{"compound": "silver gallium sulfide (AgGaS2)", "space_group": "R-3m, rhombohedral", "method": "PET-OMat-S (machine-learned potential)", "V/N [Å³ per atom]": 21.2, "lab value": "AgGaS2 (I-42d): volume 21.30 Å³/atom (diffraction)"}
{"compound": "tungsten molybdenum niobium selenide WMo2NbSe8", "space_group": "P3m1, trigonal", "method": "rVV10", "D_calc [g/cm3]": 7.010, "nearest-neighbor distance averaged over all atoms [angstrom]": 2.587, "lattice parameter a [angstrom]": 3.392, "lattice parameter c [angstrom]": 26.16, "average of the 6 shortest interatomic distances from the Nb site [angstrom]": 2.616}